DFT results

At the HISS level, GaHf2Sb3 (#115) (at 3 GPa) shows a calculated bandgap of 0.0 eV.
At the revM11 level, SrFI (P4/nmm) shows a calculated lowest direct band-gap energy E_dir of 10.06 eV.
At the HSE level, Ta3RuV2N6 (P-6) shows a volume of 10 Å³/atom.
At the vdW-DF-C09 level, anti-CdI2-type Ta2C shows a volume of 14 Å³/atom. In experiments on it, the volume is 13.77 Å³/atom (293 K, diffraction).
According to r²SCAN+D3(BJ)-ATM, Hf2Nb3Mo (Cmmm) has a volume of 19 Å³/atom.
According to r²SCAN, Na2AuCuTe2 (P-6m2) has an E_f of -0.6 eV atom⁻¹.
According to r²SCAN, MgSe (#136) ((100) in-plane biaxial strain of +0.8%) has a lowest zone-centre optic mode frequency (negative when imaginary) of 28.57 cm⁻¹, a mean high-frequency relative permittivity of 4.085 and an orientationally averaged refractive index in the long-wavelength limit of 2.021. Experiment gives unstrained MgSe (phase not stated) a refractive index of 2.44 (at 589 nm). Experiment gives unstrained MgSe (rock-salt, Fm-3m) an electronic permittivity of 5.95.
At the SevenNet-l3i5 (machine-learned potential) level, SrCO3 (#40) shows an E_f of -2.3 eV atom⁻¹. In experiments on SrCO3 (strontianite, Pnma), the formation enthalpy is -291.9 kcal/mol (298 K).
According to HSE, SrRa3Te4 (#65) has a calculated bandgap of 2.5 eV.
At the HSE level, Ga3Al2P2Sb3 (R3m) (on the lattice of Ga3Al2P2As3) shows a calculated lowest direct band-gap energy E_dir of 1.147 eV.
According to HISS, TiSc2O5 (#63) has a calculated lowest direct band-gap energy E_dir of 5.824 eV.
At the GGA-PBEsol level, Al2B3N5 (#44) shows a G_Hill of 195.2 GPa, an aggregate Young's modulus Y (VRH) of 477.3 GPa, an isotropic Poisson ratio (VRH) of 0.223, an empirical-model Hv of 29.47 GPa and an aggregate compressional wave velocity V_P of 12.62 km/s.
According to TASK, InGa4PAs4 (R3m) has a calculated lowest direct band-gap energy E_dir of 1.067 eV.
According to HSE, CoHfGe2 (#129) has a lowest zone-centre optic mode frequency (negative when imaginary) of 97.81 cm⁻¹.
According to AM05, OsPt5 (Cmmm) has a density of electronic states g(E) within roughly 0.2 eV on either side of the Fermi level of 1.291 states/eV per atom.
At the optB88-vdW level, NiCuIn (F-43m) shows a density of electronic states g(E) within roughly 0.2 eV on either side of the Fermi level of 0.522 states/eV per atom and an average Fermi velocity of 7.116 10⁵ m/s.